First-principles data

compound & symmetry & system & theory & volume [Å³/atom] & experiment \\
\hline
monoclinic IrAgCu$_3$ & Cm, #8 & +3.6% biaxial strain in the (001) plane & PBEsol & 13.7 & - \\
orthorhombic In$_4$PNSb$_2$ & Amm2, #38 & - & SCAN+rVV10 & 26.5 & - \\
trigonal Cd$_3$HgZn$_2$Te$_6$ & P3m1, #156 & - & LDA & 30.6 & - \\
tetragonal MoPd$_2$Zn & I4/mmm, #139 & - & MACE-MPA-0 (machine-learned potential) & 15.0 & - \\
Ti3SnC & Pm-3m & - & r2SCAN & 15.2 & - \\
rhombohedral cadmium thioaluminate & R-3m, #166 & - & LDA & 20.6 & CdAl2S4 (I-4): volume = 22.82 Å³/atom (diffraction) \\
LiRhPdZn & F-43m & - & r2SCAN & 13.1 & - \\
hexagonal TaNb$_2$N$_3$ & P-62c, #190 & - & OFR2 & 11.3 & - \\
orthorhombic BaSrAl$_4$S$_4$Se$_4$ & C222, #21 & - & PBEsol & 25.5 & - \\
MgHfRuRh & F-43m & - & r2SCAN & 15.8 & - \\
trigonal TaMoS$_3$Te & P3m1, #156 & - & HSE06+D3(BJ) & 18.8 & - \\
tetragonal LaPdGaN & P4/nmm, #129 & - & LDA & 16.7 & - \\